[r2SCAN] Ag3Ca6Cu (No. 11): states at the Fermi level per eV per atom of its element (Ca 3d) = 0.57, states at the Fermi level per eV per atom of its element (Cu 3d) = 0.052, states at the Fermi level per eV per atom of its element (Ag 4d) = 0.025
[r2SCAN] PuCm6O12 (R-3): nearest neighbours (Pu–O) = 2.15 Å, nearest neighbours (Cm–O) = 2.28 Å
[r2SCAN+U] CdNpO4 (No. 65): volume = 14 Å³ per atom
[r2SCAN + SOC] LaTc3O12 (R3c): valence spin splitting = 0.00 meV, conduction spin splitting = 0.00 meV
[r2SCAN] Al4Ca2Ga3Pd (No. 115): volume = 19 Å³ per atom
[r2SCAN] TaCrIr2 (P4/mmm): elastic constant (C11) = 391 GPa, elastic constant (C12) = 184 GPa, elastic constant (C13) = 212 GPa, elastic constant (C33) = 465 GPa, elastic constant (C44) = 167 GPa, elastic constant (C66) = 202 GPa
[r2SCAN] CaGa2Mg (No. 62): mean interband ε2 from 800 to 2500 nm = 32
[r2SCAN] InNi5Y12 (No. 71): elastic constant (C44) = 24.6 GPa, elastic constant (C55) = 27.7 GPa, elastic constant (C66) = 19.9 GPa
[r2SCAN+U shifted to the HSE06 gap] BiCoO6Se (No. 163): refractive index at long wavelengths = 2.31, electronic permittivity = 5.32, refractive index at 589 nm = 2.41, birefringence at long wavelengths = 0.034, birefringence at 589 nm = 0.043, Abbe number = 16
[r2SCAN] Ir6MnTi5 (No. 71): shear modulus = 101 GPa, Young's modulus = 264 GPa, Poisson ratio = 0.31, density = 13.6 g/cm³, hydrostatic bulk modulus = 234 GPa, universal anisotropy index = 0.20
[r2SCAN] Ga5PtSc6 (No. 65): unscreened plasma energy of free electrons = 2.79 eV, least unscreened plasma energy over polarisations = 2.39 eV, lowest plasmon = 14.04 eV, plasmonic quality −ε1/ε2 at 633 nm = 0.00, sunlight absorbed by an opaque piece = 43 %, daylight through a 10 nm film = 23 %
[r2SCAN] Ti8Zn (No. 139): electrons per atom (filled shells, Ti 3d) = 3.0, band centre from the Fermi level (filled shells, Ti 3d) = -1.18 eV, electrons per atom (filled shells, Zn 3d) = 9.9, band centre from the Fermi level (filled shells, Zn 3d) = -6.96 eV
[r2SCAN] NpRu2 (Fd-3m), 237Np Mössbauer spectrum: isomer shift against NpAl2 (Np) = -14 mm/s, quadrupole coupling (Np) = 0.00 mm/s
[r2SCAN+rVV10] AsBiCa2Zn (No. 11): elastic constant (C11) = 52.4 GPa, elastic constant (C12) = 24.3 GPa, elastic constant (C13) = 19.3 GPa, elastic constant (C22) = 104 GPa, elastic constant (C23) = 21.5 GPa, elastic constant (C33) = 53.9 GPa
[r2SCAN+U+rVV10 shifted to the HSE06 gap] Br4MnRbTl (No. 11): refractive index at 589 nm (along b) = 1.89, refractive index at 589 nm (nearly perpendicular to the bc plane) = 1.91, refractive index at 589 nm (at 7° from c) = 1.95
[r2SCAN] HoCuSi (P63/mmc): volume = 18 Å³ per atom [expt.: volume = 18.17 Å³/atom (diffraction)]
[r2SCAN+U] BaFe4O8Sr (No. 162): electrons per atom (filled shells, Ba 5p) = 5.9, band centre from the valence band top (filled shells, Ba 5p) = -11.08 eV, electrons per atom (filled shells, Fe 3d) = 5.8, band centre from the valence band top (filled shells, Fe 3d) = -4.50 eV, electrons per atom (filled shells, O 2p) = 5.2, band centre from the valence band top (filled shells, O 2p) = -2.06 eV
[r2SCAN] CClGd2 (No. 166): wavelength (dip in reflectance) = 700 nm, reflectance (dip in reflectance) = 18 %
[r2SCAN] Ge2Nb2Zr (No. 127): elastic constant (C11) = 318 GPa, elastic constant (C12) = 95.6 GPa, elastic constant (C13) = 103 GPa, elastic constant (C33) = 277 GPa, elastic constant (C44) = 110 GPa, elastic constant (C66) = 94.9 GPa
[r2SCAN] GaMn5Ti6 (No. 71): plasma frequency = 3.38 eV, rms Fermi velocity = 2.69 ×10⁵ m/s, resistivity times mean free path = 13.3 ×10⁻¹⁶ Ω m², lowest plasma frequency = 3.08 eV, highest plasma frequency = 3.79 eV, resistivity times mean free path along best axis = 10.3 ×10⁻¹⁶ Ω m²
[r2SCAN] Au8In3Ge2 (C2/m): absorption of a small sphere in water (400 to 700 nm) = 15 μm²/μm³, absorption of a small sphere in water (700 to 1350 nm) = 2.9 μm²/μm³
[r2SCAN] CuGa2Sr (No. 63): width of hyperbolic range = 0.00 eV, mean interband ε2 from 800 to 2500 nm = 23
[r2SCAN+rVV10] BaPb2S3 (No. 71): electrons per atom (filled shells, Ba 5p) = 6.0, band centre from the valence band top (filled shells, Ba 5p) = -12.18 eV, electrons per atom (filled shells, Pb 6s) = 1.9, band centre from the valence band top (filled shells, Pb 6s) = -6.92 eV, electrons per atom (filled shells, Pb 6p) = 1.6, electrons per atom (filled shells, S 3p) = 4.9
[r2SCAN+U] Cs2F6Ni (No. 225): gap slope with pressure = -78.4 meV/GPa, calculated gap slope with log volume = 1.54 eV, calculated least direct gap slope with log volume = 0.34 eV, hydrostatic bulk modulus = 19.6 GPa